Calculated properties

Task: estimate the BEEF-vdW result for NiPt2 in I4/mmm.
Answer: volume 14.4 Å³ per atom

Task: estimate the LDA result for CsK2Co3Se6 in C2/m.
Answer: volume 20.9 Å³ per atom

Task: estimate the r2SCAN+D3(BJ) result for LuHBr2 in P63/mmc.
Answer: volume 21.0 Å³ per atom

Task: estimate the PBEsol result for L12 Pd3Sn.
Answer: volume 15.7 Å³ per atom
Experiment gives it a volume of 15.61 Å³/atom (diffraction).

Q: What does HSE06 give for La2RhAu in R3m?
A: The volume is 28.0 Å³ per atom.

Q: What does N12 give for GaAl2N2P in P21?
A: The volume is 12.9 Å³ per atom.

Task: estimate the r2SCAN+SOC result for Zn2Sn2SSe2Te in Pmm2.
Answer: volume 23.5 Å³ per atom

Task: estimate the N12 result for MgScGa in P63/mmc.
Answer: volume 18.6 Å³ per atom

Task: estimate the LDA result for K2MgGeS4 in I-42m.
Answer: volume 22.0 Å³ per atom

Q: What does HSE06 give for TlInBi2O8 in C2/m?
A: The volume is 16.1 Å³ per atom.

Q: What does optB88-vdW give for PdInAgCu in P4mm?
A: The volume is 16.9 Å³ per atom.

Q: What does LDA give for MoPt2Ag in P4/mmm?
A: The volume is 15.0 Å³ per atom.